C18H6F18N2 (P-1): theory against experiment

Volume. Measurements give 11.07 Å³/atom (100 K, diffraction). Calculations give 10.36 Å³/atom with r²SCAN+rVV10.